First-principles data

SevenNet-l3i5+D3(BJ) (machine-learned potential) gives C12H8O4S4 (space group C2221) (+1.2% biaxial strain in the (001) plane) an average volume per atom of 11 Å^3/atom. Experimentally, unstrained C12H8O4S4 (C2221) has a volume of 11.22 Å³/atom (293 K, diffraction).
r2SCAN meta-GGA gives Sr2CoGe (space group R3m) an average volume per atom of 31 Å^3/atom.
DFT (PBEsol) predicts that HfV2NiSi4 (space group Pm) has an average volume per atom of 14 Å^3/atom.
TM gives AlSH (space group P-6m2) a density of states within about 0.2 eV of the Fermi energy of 0.145 states/eV per atom.